formula & space group & case & functional & remark & volume [Å³ per atom] & expt. \\
\hline
2H-CuAlO2 & P63/mmc & - & PET-OMat-S (machine-learned potential) & - & 10.2 & volume = 9.99 Å³/atom (diffraction) \\
Ba$_{4}$LiB$_{3}$N$_{6}$ & Im$\bar{3}$m, cubic & - & BEEF-vdW & - & 17.7 & - \\
magnesium mercury zinc selenide (Mg$_{2}$HgZn$_{5}$Se$_{8}$) & P3m1, trigonal & - & GGA-PBEsol & - & 24.0 & - \\
Pb2SeS & C2/m & - & GGA-PBEsol & - & 27.0 & - \\
Be$_{6}$S$_{5}$O & P31m, trigonal & (0001)-plane biaxial strain: +0.8% & GGA-PBEsol & - & 12.9 & - \\
Co-Ni-Al compound Co$_{3}$NiAl$_{4}$ & Im$\bar{3}$m, cubic & - & GGA-PBEsol & - & 11.4 & - \\
BiSnO$_{2}$Br & I4mm, tetragonal & - & rev-vdW-DF2 & - & 20.1 & - \\
ZnCdTe2 & Pmn21 & - & bond-order (force field) & doubtful: it relaxed to a cell whose proportions differ from the given one's by over 8% & 32.6 & - \\
palladium silver arsenide (Pd$_{2}$AgAs) & Fm$\bar{3}$m, cubic & - & HSE & - & 15.8 & - \\
TaTiS$_{3}$Se & P3m1, trigonal & - & LDA & - & 18.3 & - \\
Ga4N2AsSb & Pmm2 & - & vdW-DF & - & 20.6 & - \\
NbNO & C2/m, monoclinic & - & MACE-MPA-0 (machine-learned potential) & - & 14.2 & NbNO (P21/c): volume = 10.65 Å³/atom (diffraction) \\